First-principles data

| crystal | symmetry | system | theory | result | experiment |
|---|---|---|---|---|---|
| MoWO₄ | P1̄ | - | DFT-r2SCAN | enthalpy of formation -2.08 eV/atom | - |
| KOH·2H₂O | P4mm | compare: mixture | RPBE | Eg (RPBE) 4.16 eV | - |
| Ga₂Mn₂O₇ | Fd3̄m | - | DFT-r2SCAN | cell volume per atom 9.4 Å3/atom | - |
| rhombohedral perovskite TiHgO₃ | R3̄c | - | r2SCANh | cell volume per atom 11.3 Å3/atom | - |
| Cu₂LiPS₄ | I4̄2m | - | DFT-HSE06 | calculated E_gap 2.86 eV | - |
| SnBa₂ | Pnma | - | DFT-PBE | cell volume per atom 44.6 Å3/atom | - |
| HfBaCl₆ | R3̄ | - | r2SCAN+rVV10 | cell volume per atom 29.4 Å3/atom | - |
| Ca₃N₂ | I4/mmm | without spin polarization | DFT-r2SCAN | calculated E_gap 0.00 eV | Ca3N2 (α, anti-bixbyite, Ia-3): band gap = 1.55 eV |
| TcAg₂Cl₆ | Fm3̄m | - | r2SCAN+rVV10 | enthalpy of formation -0.74 eV/atom | - |
| NiMnP | P6̄2m | - | DFT (LDA) | maximum local magnetic moment 1.00 Bohr magnetons; saturation magnetization 0.00 T; absolute spin polarisation at the Fermi level 0.0 %; energy change from FM to the most stable non-FM ordering -17 meV per magnetic atom | - |
| TlPbBr3 | R-3 | - | r2SCAN+rVV10 | net magnetization 0.00 μB per atom | - |
| Cd₂CaAs₂ | P3̄m1 | - | r2SCAN+rVV10 | cell volume per atom 23.8 Å3/atom | volume = 23.99 Å³/atom (diffraction) |